DFT results

We ran HSE06+D3 on PF$_{3}$ (space group Ama2, no. 40) (+0.75% (100) biaxial strain) and found that its calculated smallest direct gap is 7.520 eV, its hole mass (harmonic mean over directions) is 5.029 m_e, its energy relative to the unstrained cell is -0.282 meV/atom and its mean in-plane stress, positive in tension is 0.120 GPa.
We ran DFT (PBEsol) on kesterite-type Cu2ZnSiS4 (at the lattice parameters of Cu2ZnGeS4) and found that its calculated smallest direct gap is 1.397 eV. Measurements on unstrained Cu2ZnSiS4 (wurtz-stannite, Pmn21) find a smallest direct gap of 3.39 eV (single crystal, E perpendicular to c, extrapolated to 0 K, piezoreflectance).
When Na$_{2}$AlGaSSe$_{3}$ (space group P1, no. 1) is calculated with r²SCAN0, the calculated smallest direct gap is 4.478 eV.
When orthorhombic HgO (-0.8% (010) biaxial strain) is calculated with ωB97X, the calculated smallest direct gap is 7.949 eV.
We ran DFT-LDA on Na$_{3}$LaAs$_{2}$ (space group P$\bar{3}$m1, no. 164) and found that its calculated smallest direct gap is 1.431 eV.
We ran hybrid DFT (HSE06) on NaSr2Fe2N3 (space group C2/c) (-3% uniaxial strain along [100]) and found that its calculated smallest direct gap is 1.795 eV and its largest spin moment on one atom is 3.058 μB.
When Ta$_{2}$PdS$_{6}$ (space group C2/m, no. 12) (+1% (100) biaxial strain) is calculated with HSEsol, the calculated smallest direct gap is 0.787 eV.
We ran evGW@r²SCAN on C$_{14}$H$_{4}$O$_{12}$ (space group P$\bar{1}$, no. 2) and found that its calculated smallest direct gap is 5.205 eV.
When HfV$_{2}$WO$_{10}$ (space group P4, no. 75) (pressurized to 2.5 GPa) is calculated with hybrid DFT (HSE06), the calculated smallest direct gap is 2.548 eV and the median energy of the optical transitions is 7.593 eV.
We ran DD-RSH-CAM on Cd$_{2}$Al$_{2}$S$_{2}$Se$_{3}$ (space group P$\bar{3}$m1, no. 164) (with the lattice vectors of Mg$_{2}$Al$_{2}$S$_{2}$Se$_{3}$) and found that its calculated smallest direct gap is 2.084 eV.
We ran DD-r²SCANH on Ba$_{2}$Sc$_{2}$O$_{5}$ (space group P4/mmm, no. 123) (pressurized to 20 GPa) and found that its calculated smallest direct gap is 3.732 eV.
We ran r²SCAN+rVV10 on β-SnSe (space group Cmcm) (remark: doubtful: the k-points may have missed a band edge, or a crossing of bands) and found that its calculated smallest direct gap is 0.863 eV. When SnSe (orthorhombic layered Pmcn, Pnma) is measured, the smallest direct gap is 1.05 eV (300 K, polarised white-light reflection/transmission).
When Ga2PAs (space group P-4m2) is calculated with optB88-vdW, the calculated smallest direct gap is 0.616 eV. Experiment gives GaP0.5As0.5 (alloy, F-43m) a smallest direct gap of 2.04 eV (polycrystal, 1e+17 carriers per cm³, 300 K, electroreflectance).
We ran DFT (r2SCAN) on LaAsS$_{4}$ (space group I4$_{1}$/a, no. 88) and found that its calculated smallest direct gap is 0.929 eV.
When SnBi$_{4}$S$_{7}$ (space group Cm, no. 8) is calculated with r²SCANh, the calculated smallest direct gap is 0.932 eV.
We ran r²SCAN+D3(BJ) on C7H4NiO2S7 (space group C2/c) (at 4 GPa) and found that its calculated smallest direct gap is 0.492 eV.